Q: What does AM05 give for MgGa$_2$Te$_4$ (space group I422) (at a pressure of 2 GPa)?
A: The calculated band gap is 0.00 eV.

Q: What does LAK give for AgC$_2$N$_3$ (space group Pnma)?
A: The calculated band gap is 3.97 eV.

Q: What does r²SCAN0 give for CuAu-type CuInS$_2$ ([110] axis strained uniaxially by -1%)?
A: The calculated band gap is 2.13 eV.
In the lab, unstrained CuInS2 (chalcopyrite, I-42d) shows a band gap of 1.53 eV (single crystal, 300 K, spectroscopic ellipsometry).

Q: What does r²SCANh give for Ag$_2$HgSnSe$_2$Te$_2$ (space group C2)?
A: The calculated band gap is 0.41 eV.

Task: estimate the GGA-PBEsol result for NiGe$_2$ (space group C2/m) ([100] axis strained uniaxially by +3%).
Answer: calculated band gap 0.00 eV

Q: What does sX-LDA give for C$_2$H$_{12}$F$_6$N$_6$Ti (space group C2/m) (at a pressure of 2 GPa)?
A: The calculated band gap is 3.72 eV.

Task: estimate the PBE0 result for Sn$_4$H$_8$N$_2$S$_2$ (space group C2/c).
Answer: calculated band gap 3.26 eV

Q: What does HSE06 give for Ga4B3N7 (space group R3)?
A: The calculated band gap is 4.70 eV.

Task: estimate the HSE06 result for Al$_7$InP$_8$ (space group P$\bar{3}$m1).
Answer: calculated band gap 0.00 eV

Q: What does WC give for In3GaAs2Sb2 (space group Pmm2)?
A: The calculated band gap is 0.00 eV.

Task: estimate the HSE06+D3(BJ) result for Zr$_3$S$_4$SeTe (space group P3m1).
Answer: calculated band gap 0.00 eV

Q: What does LDA give for C$_{18}$H$_{19}$I$_2$FeN$_6$O$_3$S$_2$ (space group Cc)?
A: The calculated band gap is 0.53 eV.

Task: estimate the HSE06+D3(BJ) result for NbVSe4 (space group Pm).
Answer: calculated band gap 0.36 eV

Q: What does HSE06 give for Lu$_2$Co$_2$O$_3$Se$_2$ (space group I4/mmm) (remark: not the ground state; doubtful)?
A: The calculated band gap is 0.23 eV.

Task: estimate the HSE06 result for Pb$_5$TeSe$_4$ (space group C2/m) (at a pressure of 3 GPa).
Answer: calculated band gap 0.71 eV

Q: What does LDA give for CrMoO$_6$ (space group P4/mmm) (at a pressure of 7.5 GPa)?
A: The calculated band gap is 0.00 eV.

Task: estimate the r²SCANh result for Li$_5$AgO$_4$ (space group C2/m).
Answer: calculated band gap 2.60 eV

Q: What does LDA give for MgCo$_2$AsP (space group I4mm)?
A: The calculated band gap is 0.00 eV.

Q: What does HSEsol give for laitakarite (Bi$_4$Se$_3$) ([0001] axis strained uniaxially by +2.4%)?
A: The calculated band gap is 0.00 eV.

Task: estimate the HSEsol result for Ca$_7$Bi$_3$O$_2$ (space group I4/mmm) ((001) plane strained biaxially by +0.8%).
Answer: calculated band gap 0.00 eV

Task: estimate the GW (G0W0@PBEsol) result for BaTiSe3 (space group P3m1) (+3% shear strain between [0001] and [11-20]).
Answer: calculated band gap 1.13 eV
In the lab, unstrained BaTiSe3 (P31c) shows a band gap of 0.2 eV (lowest absorption edge in polarised infrared transmission).

Task: estimate the HSE06 result for Mg2Cd3S4Se (space group I-4m2) (on the lattice of Mg2Zn3S4Se).
Answer: calculated band gap 3.21 eV

Q: What does HSE06 give for MnH2 (space group I4/mmm) (at 5 GPa) (remark: not the ground state)?
A: The calculated band gap is 0.00 eV.

Q: What does LDA give for PdV$_2$Se$_6$ (space group C2/m)?
A: The calculated band gap is 0.00 eV.